DFT-HSE06 gives a neutral Ca interstitial in CaInVF6 [P312] (27-atom cell) (remark: doubtful) a calculated widest DOS gap near the Fermi level EF of 2.040 eV.
DD-RSH-CAM gives tetragonal Y2VPO8 [I-4m2] a calculated widest DOS gap near the Fermi level EF of 6.667 eV and a calculated energy gap between occupied and unoccupied states of 6.667 eV.
HISS gives Sc substituting for Ac in AcHO2 [P21] (1 in 8) (remark: doubtful: the cell isn't fully relaxed) a calculated widest DOS gap near the Fermi level EF of 5.739 eV and a calculated energy gap between occupied and unoccupied states of 5.739 eV.
DFT-r2SCAN predicts that Ni substituting for In in K2NaInBr4 [P2/m] (1 in 4) has a calculated widest DOS gap near the Fermi level EF of 0.990 eV and a calculated energy gap between occupied and unoccupied states of 0.990 eV.
DFT-HSE06 gives Lu substituting for In in delafossite CuInO2 [R-3m] (1 in 7) a calculated widest DOS gap near the Fermi level EF of 1.942 eV and a calculated energy gap between occupied and unoccupied states of 1.942 eV.
DFT-HSE06 gives a neutral Cl vacancy in RbCdInCl6 [P312] (27-atom cell) a calculated widest DOS gap near the Fermi level EF of 2.725 eV, a calculated energy gap between occupied and unoccupied states of 1.266 eV, a net μ_spin per cell of 1 μB and a maximum local spin moment of 0.321 μB.
vdW-DF predicts that a neutral Sc vacancy in Sr3Sc2Cu2O5Se2 [I4/mmm] (28-atom cell) (remark: doubtful: the moment doesn't fit the electron count, so bands are partly filled on this k-mesh) has a calculated widest DOS gap near the Fermi level EF of 2.376 eV and a calculated energy gap between occupied and unoccupied states of 0.000 eV. In the lab, undoped Sr3Sc2Cu2O5Se2 (I4/mmm) shows a band gap of 2.9 eV.
r²SCAN0 predicts that substitutional Pt on the Mg site (Pt_Mg) in pyrite-type MgO2 (dopant: Pt, 6.25%) (remark: doubtful: the cell's symmetry or starting geometry may have kept it from a lower structure) has a calculated widest DOS gap near the Fermi level EF of 4.597 eV, a calculated energy gap between occupied and unoccupied states of 4.597 eV, a net μ_spin per cell of 2 μB and a maximum local spin moment of 1.385 μB. Measurements on MgO2 (Pa-3) find an optical gap of 4.41 eV (nanostructure, UV-Vis absorption).
DFT-HSE06 gives neutral Zr on the Lu site (Zr_Lu) (site 1 of 2) in triclinic Lu4Zr3O12 [P-1] (38 atoms per supercell) a calculated widest DOS gap near the Fermi level EF of 4.514 eV, a calculated energy gap between occupied and unoccupied states of 1.272 eV, a net μ_spin per cell of 1 μB and a maximum local spin moment of 0.281 μB.
HSEsol gives Ru substituting for Sn in SnS2 [I41/amd] (1 in 8) (remark: doubtful: the cell isn't fully relaxed) a calculated widest DOS gap near the Fermi level EF of 0.685 eV, a calculated energy gap between occupied and unoccupied states of 0.681 eV, a net μ_spin per cell of 2 μB and a maximum local spin moment of 1.344 μB. In experiments on undoped SnS2 (2H, P-3m1), the band gap is 2.2 eV (indirect).
r²SCAN+rVV10 predicts that the neutral Cl vacancy (V_Cl) (next to 2 Mg and 1 Mn) in monoclinic MgMn2Cl6 [C2/m] (36 atoms per supercell) (remark: not the ground state; doubtful: the run may have ended in a false, metastable or unconverged electronic or spin state) has a calculated widest DOS gap near the Fermi level EF of 2.122 eV and a calculated energy gap between occupied and unoccupied states of 0.547 eV.
DFT-PBEsol predicts that monoclinic KAsSe2 [Cc] has a calculated widest DOS gap near the Fermi level EF of 1.454 eV and a calculated energy gap between occupied and unoccupied states of 1.454 eV.